{"formula": "strontium titanium trioxide", "sg": "P63/mmc", "case": "under biaxial strain of +3.6% in the (0001) plane", "xc": "GGA-PBE", "hole effective mass m_h* harmonically averaged over directions [mₑ]": 1.518}
{"formula": "HfNbAs4", "sg": "Cm", "xc": "PET-OMat-S (machine-learned potential)", "E_f [eV per atom]": -0.55}
{"formula": "Ti3V3Al2C4", "sg": "P3m1", "xc": "PET-OMAD-S (machine-learned potential)", "stiffness matrix element C44 [GPa]": 139.2}
{"formula": "HfNb4C2N3", "sg": "R3m", "xc": "GGA-PBEsol", "near-Fermi-level density of states (DOS, window half-width ≈ 0.2 eV) [states/eV per atom]": 0.389}
{"formula": "Ta2Al3", "sg": "P4/m", "xc": "PET-OMat-S (machine-learned potential)", "mean atomic volume [Å³ per atom]": 16.5}
{"formula": "YAlSi2O7", "sg": "C2", "xc": "GGA-PBE", "D_calc [g/cm^3]": 3.815, "nearest-neighbor distance averaged over all atoms [angstrom]": 1.714, "lattice parameter a [angstrom]": 6.562, "lattice parameter b [angstrom]": 8.326, "lattice parameter c [angstrom]": 4.602, "conventional-cell β [°]": 100.4}
{"formula": "Ba3Hf2ZrO9", "sg": "P-3m1", "xc": "MACE-MPA-0 (machine-learned potential)", "stiffness matrix element C44 [GPa]": 98.66}
{"formula": "Mg2CdZn3O6", "sg": "Cm", "case": "-1.5% uniaxial strain along [001]", "xc": "vdW-DF-cx", "electron band mass [mₑ]": 0.20}
{"formula": "ordered W0.25Mo0.75Se2", "sg": "P-6m2", "xc": "rVV10", "electron band mass [mₑ]": 0.61}
{"formula": "Cd3Se2Te", "sg": "P-3m1", "xc": "PBE+D3(BJ)", "mean atomic volume [Å³ per atom]": 24.5}
{"formula": "ordered Ge0.9Si0.1", "sg": "I-4m2", "xc": "GGA-PBEsol", "Hill-averaged shear modulus G_H [GPa]": 44.73, "VRH-averaged elastic modulus E [GPa]": 108.8, "stiffness matrix element C11 [GPa]": 128.4, "stiffness matrix element C12 [GPa]": 22.63, "stiffness matrix element C13 [GPa]": 41.42}
{"formula": "Be2ZnBr6", "sg": "C222", "xc": "r2SCAN meta-GGA", "electron band mass [mₑ]": 0.47}
{"formula": "AgInCl4", "sg": "C2/m", "case": "under biaxial strain of +0.75% in the (100) plane", "xc": "PBE+D3(BJ)", "lowest q = 0 optical phonon frequency ν_opt (minus sign if imaginary) [cm^-1]": 32.41, "mean high-frequency relative permittivity": 3.594, "directionally averaged long-wavelength refractive index": 1.896}
{"formula": "TlIn3SbBi3", "sg": "Amm2", "case": "under biaxial strain of +1.5% in the (001) plane", "xc": "DFT-LDA", "remark": "doubtful", "near-Fermi-level density of states (DOS, window half-width ≈ 0.2 eV) [states/eV per atom]": 0.374}
{"formula": "Ba3HfTi2O9", "sg": "Cmm2", "xc": "SevenNet-0+D3(BJ) (machine-learned potential)", "lowest q = 0 optical phonon frequency ν_opt (minus sign if imaginary) [cm^-1]": 85.57}
{"formula": "MnZnO2", "sg": "P3m1", "case": "spin polarization neglected", "xc": "GGA-PBEsol", "remark": "doubtful", "energy relative to the FM-initialized state [meV per Mn atom]": 1364}
{"formula": "Na4FeO3", "sg": "Cc", "case": "uniaxial strain ε = +1% along [001]", "xc": "r2SCAN meta-GGA", "lattice parameter a [angstrom]": 10.84, "lattice parameter b [angstrom]": 5.740, "lattice parameter c [angstrom]": 8.273, "D_calc [g/cm^3]": 2.770, "nearest-neighbor distance averaged over all atoms [angstrom]": 2.076, "shortest Fe–neighbor distance in the first coordination shell [angstrom]": 1.859, "expt.": "Na4FeO3 (Cc): a = 10.967, b = 5.82, c = 8.224 Å (diffraction, on the paper's own axes); unstrained Na4FeO3 (Cc): density 2.75 g/cm³ (single crystal)"}
{"formula": "molybdenum(IV) selenide", "case": "nanosheet, both in-plane lattice constants changed by +2.25%", "xc": "MS2", "hole effective mass m_h* harmonically averaged over directions [mₑ]": 0.561, "E_strain [meV per atom]": 12.89, "avg. in-plane σ_2D (tension > 0) [N/m]": 2.962}
{"formula": "ordered LiTa0.5Nb0.5O3", "sg": "R-3", "xc": "GGA-PBE", "remark": "doubtful: it includes the strain energy of another functional's geometry", "E_f [eV per atom]": -2.75}
{"formula": "CdZnTe2", "sg": "R3m", "xc": "SevenNet-0+D3(BJ) (machine-learned potential)", "mean atomic volume [Å³ per atom]": 31.3}
{"formula": "CdHgSTe", "sg": "P2", "xc": "HSE06@PBE", "calculated smallest direct gap [eV]": 0.863}
{"formula": "LuGaAl2O6", "sg": "R3", "xc": "GGA-PBE", "bulk modulus B_0 [GPa]": 182}
{"formula": "TaPtS3Se", "case": "nanosheet, both in-plane lattice constants changed by +2%", "xc": "GGA-PBEsol", "near-Fermi-level density of states (DOS, window half-width ≈ 0.2 eV) [states/eV per atom]": 0.636, "E_strain [meV per atom]": 6.577, "avg. in-plane σ_2D (tension > 0) [N/m]": 1.689}
{"formula": "orthorhombic rubidium dihydrogen orthophosphate", "xc": "PBE+D3(BJ)", "remark": "doubtful: it includes the strain energy of another functional's geometry", "total-energy difference E − E_P21/c [meV per atom]": -5.61}